Cu4Al (space group P213) (+2% biaxial strain in the (001) plane) was studied in PET-OMat-S (machine-learned potential), where its volume equals 13 Å³ per atom.
Within PET-MAD-S 1.6 (machine-learned potential), TiNiGe (space group P-62m) ((10-10) biaxial strain, ε = -0.8%) is found to have a volume of 14 Å³ per atom.
Within SevenNet-0 (machine-learned potential), Co3Al2 (space group P4/mmm) ((001) biaxial strain, ε = +1.5%) is found to have a volume of 12 Å³ per atom.
Li2CdSiTe4 (space group I-42m) (ε_[001] = -0.75%, uniaxial) was studied in HSE, where its volume equals 30 Å³ per atom.
In2Al3N4P (space group I-4m2) was studied in r²SCAN, where its volume equals 14 Å³ per atom.
Ba6MgLi (space group I4/mmm) was studied in r2SCAN+SOC, where its volume equals 55 Å³ per atom.
FeCoZn (space group P3m1) was studied in GGA-PBEsol, where its volume equals 11 Å³ per atom.
Within r2SCAN+D3(BJ), monoclinic AlNbO4 (space group C2/m) (+0.75% uniaxial strain along [010]) is found to have a volume of 12 Å³ per atom.
Within SevenNet-0 (machine-learned potential), CaReF6 (space group R-3) (-0.8% uniaxial strain along [0001]) (remark: doubtful) is found to have a volume of 19 Å³ per atom.
In the lab, C6H8O4 (P-1) shows a volume of 9.30 Å³/atom (150 K, diffraction). C6H8O4 (space group P-1) was studied in SevenNet-0+D3(BJ) (machine-learned potential), where its volume equals 9 Å³ per atom.
La2GaAl4Si (space group Amm2) was studied in r²SCAN, where its volume equals 22 Å³ per atom.
Within GGA-PBEsol, CuAuNiSn2 (space group P3m1) is found to have a volume of 17 Å³ per atom.
Within r²SCAN, anti-CdI2-type Ti2O (space group P-3m1) (-2% uniaxial strain along [1-100]) is found to have a volume of 12 Å³ per atom.
Within PET-OMat-S (machine-learned potential), Cr2TaNbC4 (space group R-3m) (R-3m site ordering, fraction of unlike pairs = 40%) is found to have a volume of 10 Å³ per atom.
Within r²SCAN, La4OsRhFe2Si8 (space group Cm) ((001) biaxial strain, ε = +0.5%) is found to have a volume of 19 Å³ per atom.
In the lab, C22H18N2O2S4 (P21/c) at ambient pressure shows a volume of 11.51 Å³/atom (298 K, diffraction). C22H18N2O2S4 (space group P2_1/c) (external pressure of 2 GPa) was studied in PET-OMAD-S+D3(BJ) (machine-learned potential) (remark: doubtful: it relaxed to a cell whose proportions differ from the given one's by over 8%), where its volume equals 9 Å³ per atom.
Within GFN1-xTB (tight binding), Cu7Cd (space group Fm-3m) (ε_[001] = -0.75%, uniaxial) is found to have a volume of 15 Å³ per atom.
Within GGA-PBEsol, Mg2Pt4B (space group Cmmm) is found to have a volume of 15 Å³ per atom.
Rb2CsNbO4 (space group Ama2) was studied in GGA-PBEsol, where its volume equals 25 Å³ per atom.
SnSi4CGe4 (space group I-4m2) was studied in GGA-PBEsol, where its volume equals 20 Å³ per atom.
Within r²SCAN, IrRh6Cd (space group P4/mmm) is found to have a volume of 14 Å³ per atom.
C4H7BrINTe2 (space group Cc) (+1% uniaxial strain along [001]) was studied in GGA-PBEsol, where its volume equals 16 Å³ per atom.
Hf2FeSi (space group Cmcm) was studied in HSE (remark: doubtful: it relaxed to a cell whose proportions differ from the given one's by over 8%), where its volume equals 17 Å³ per atom.
Experimentally, C9H5N (P-1) at ambient pressure has a volume of 11.28 Å³/atom (120 K, diffraction). Within PET-OMat-S+D3(BJ) (machine-learned potential), C9H5N (space group P-1) (external pressure of 0.5 GPa) is found to have a volume of 11 Å³ per atom.